Measurements on NbC (Fm-3m) find a volume of 11.16 Å³/atom (diffraction). We ran PBEsol on rock-salt NbC and found that its V/N is 11.0 Å^3/atom. We ran PBEsol on ordered Cd0.8Hg0.2S in P3m1, no. 156 (uniaxial ε_[0001] = +1.6%, ε⊥ = 0) and found that its mean nearest-neighbor separation is 2.542 Å, its min. Hg–1NN distance is 2.554 Å and its maximum first-shell bond length around mercury is 2.562 Å. We ran LAK on MoTeO6 in Pmn2_1, no. 31 (remark: doubtful: it includes the strain energy of another functional's geometry) and found that its E_form is -1.42 eV/atom. When Ti3SiO8 in C2/m, no. 12 is calculated with r2SCAN, the hole eff. mass (directional harmonic avg.) is 2.075 mₑ. We ran PBEsol on LaSe in Fm-3m, no. 225 (in the unit cell of LaS) and found that its D(E) averaged from about 0.2 eV below to about 0.2 eV above EF is 0.513 states/eV per atom and its average electron speed at the Fermi level is 7.746 10⁵ m/s. We ran PBEsol+D3(BJ) on ordered W0.5Mo0.5Te2 in P-6m2, no. 187 and found that its elastic modulus C13 is 25.93 GPa, its elastic modulus C33 is 107.4 GPa, its elastic modulus C44 is 47.72 GPa and its Poisson's ratio from the Hill-averaged bulk and shear moduli is 0.172. We ran PBE on LaYF6 in P2/m (remark: doubtful) and found that its E_form is -4.10 eV/atom. When TiVSi4 in F222, no. 22 (under biaxial strain of -1% in the (100) plane) is calculated with r2SCAN, the calculated Eg is 0.00 eV. When MgCd2ZnTe4 in Pm (at 3 GPa) is calculated with r2SCAN, the maximum first-shell bond length around zinc is 2.652 Å and the ΔV/V is -6.069 %. We ran PBE on PrZrFeGe4 in Cmcm, no. 63 and found that its lattice parameter a is 3.848 Å, its lattice constant b is 36.96 Å and its c-axis lattice parameter is 3.829 Å. In the lab, YScO3 (perovskite, Pnma) shows a density of 4.931 g/cm³ (from unit-cell volume). We ran PBEsol on YScO3 in P3m1, no. 156 and found that its volumetric mass density is 4.989 g cm⁻³, its mean nearest-neighbor separation is 2.153 Å, its lattice parameter a is 3.513 Å, its c-axis lattice parameter is 5.662 Å and its Y-site bond length averaged over the 6 nearest neighbours is 2.290 Å. We ran PBE on ScB2N3 in Cm, no. 8 (under biaxial strain of +1% in the (001) plane) and found that its strain-induced change in total energy is 1.675 meV atom⁻¹ and its mean in-plane stress σ∥ (positive = tensile) is 3.280 GPa. When RuCo2NiSi8 in P4/mmm, no. 123 is calculated with SevenNet-l3i5 (machine-learned potential), the bulk modulus B0 is 172 GPa. When RuCoAl2 in P4/mmm, no. 123 (at 6 GPa) is calculated with r2SCAN, the D(E) averaged from about 0.2 eV below to about 0.2 eV above EF is 0.424 states/eV per atom and the average electron speed at the Fermi level is 5.022 10⁵ m/s. We ran HSE06@PBE on Cd2MgMoO6 in I4/m and found that its calculated direct band gap is 3.173 eV. We ran SevenNet-l3i5 (machine-learned potential) on Hf4TiCN4 in R3m, no. 160 ([11-20] axis strained uniaxially by -0.75%) and found that its V/N is 11.4 Å^3/atom. When ordered CdS0.5Se0.5 in P-4m2, no. 115 (under biaxial strain of +3% in the (001) plane, other dimensions fixed) is calculated with Stillinger-Weber (force field) (remark: without LO-TO splitting), the highest phonon wavenumber at q = 0 (without LO–TO splitting) is 354 cm⁻¹. When SnPbGe2 in P-4m2 (-0.5% biaxial strain in the (110) plane) is calculated with PBEsol (remark: doubtful), the D(E) averaged from about 0.2 eV below to about 0.2 eV above EF is 0.105 states/eV per atom. As measured, unstrained RuAl (Pm-3m) has a shear modulus of 106 GPa (polycrystal, experimental column of Table 8) and a Poisson's ratio of 0.28 (polycrystal, experimental column of Table 8). As measured, unstrained RuAl (B2, Pm-3m) has a Young's modulus of 267 GPa. When B2 RuAl in Pm-3m, no. 221 (in the unit cell of RuGa) is calculated with PET-MAD-S 1.6 (machine-learned potential), the Hill shear modulus is 100.8 GPa, the polycrystalline Young's modulus (Hill) is 256.0 GPa, the elastic modulus C11 is 293.9 GPa, the elastic modulus C12 is 131.2 GPa, the elastic modulus C44 is 116.3 GPa and the Poisson's ratio from the Hill-averaged bulk and shear moduli is 0.270. We ran PBE on Rb2AuCuO2 in C2/m, no. 12 and found that its electron effective mass is 1.04 mₑ. We ran PBEsol on ordered Sn0.875Si0.125 in Cm, no. 8 (under biaxial strain of +0.75% in the (001) plane) and found that its lattice parameter a is 16.89 Å, its lattice constant b is 4.546 Å, its c-axis lattice parameter is 7.799 Å, its volumetric mass density is 5.399 g cm⁻³, its mean nearest-neighbor separation is 2.725 Å and its min. Si–1NN distance is 2.644 Å. We ran WC on NbWSi in P-62m, no. 189 and found that its V/N is 15.3 Å^3/atom. When NaCl-type SnSe (uniaxial ε_[001] = +1.5%, ε⊥ = 0) is calculated with PBE, the strain-induced change in total energy is 2.244 meV atom⁻¹ and the σ_uniaxial (tensile > 0) is 1.671 GPa. We ran MACE-MPA-0 (machine-learned potential) on RbScFeN2 in P-4m2 (remark: not the ground state; without LO-TO splitting) and found that its highest phonon wavenumber at q = 0 (without LO–TO splitting) is 622 cm⁻¹. We ran PET-MAD-S 1.6 (machine-learned potential) on Zr2SiN4 in I-42d and found that its V/N is 12.6 Å^3/atom. We ran PBE on ordered GaP0.6As0.4 in R3m, no. 160 (under biaxial strain of -0.75% in the (0001) plane) and found that its lattice parameter a is 3.931 Å, its c-axis lattice parameter is 48.66 Å, its volumetric mass density is 4.525 g cm⁻³, its mean nearest-neighbor separation is 2.402 Å, its min. Ga–1NN distance is 2.382 Å and its maximum first-shell bond length around gallium is 2.482 Å. We ran rev-vdW-DF2 on B2NSb in C2/m and found that its Sb-site bond length averaged over the 3 nearest neighbours is 2.396 Å. We ran GLLB-SC on ordered Ge0.125Si0.875 in Amm2, no. 38 (at 4.5 GPa) and found that its calculated direct band gap is 0.906 eV. We ran PBEsol on LuAgS2 in I4_1/amd, no. 141 (under biaxial strain of +1.6% in the (100) plane, other dimensions fixed) (remark: without LO-TO splitting) and found that its highest phonon wavenumber at q = 0 (without LO–TO splitting) is 296 cm⁻¹. We ran r2SCAN on ordered Zr0.25Ti0.75Si0.5Ge0.5 in Pm, no. 6 (at 12 GPa) and found that its D(E) averaged from about 0.2 eV below to about 0.2 eV above EF is 0.341 states/eV per atom. When Nb4VN5 in I4/mmm, no. 139 (under biaxial strain of +2% in the (100) plane) is calculated with PBEsol, the D(E) averaged from about 0.2 eV below to about 0.2 eV above EF is 0.537 states/eV per atom, the spin polarisation near the Fermi level is 17.65 %, the maximum spin magnetic moment on a single atom is 0.962 Bohr magnetons, the strain-induced change in total energy is 11.53 meV atom⁻¹ and the mean in-plane stress σ∥ (positive = tensile) is 9.030 GPa. Measurements on GaSb (F-43m) find a shear modulus of 34.2 GPa (isotropic average of measured elastic constants), a Young's modulus of 85 GPa (polycrystal, 298 K), a C11 of 89.7 GPa (single crystal, 298 K, adiabatic), a C12 of 40.4 GPa (cubic, 298 K), a C44 of 43.24 GPa (single crystal, 293 K, ultrasonic) and a Poisson's ratio of 0.3 (sphalerite). We ran PET-OMat-S (machine-learned potential) on cubic GaSb and found that its Hill shear modulus is 30.34 GPa, its polycrystalline Young's modulus (Hill) is 74.52 GPa, its elastic modulus C11 is 74.48 GPa, its elastic modulus C12 is 31.29 GPa, its elastic modulus C44 is 38.10 GPa and its Poisson's ratio from the Hill-averaged bulk and shear moduli is 0.228.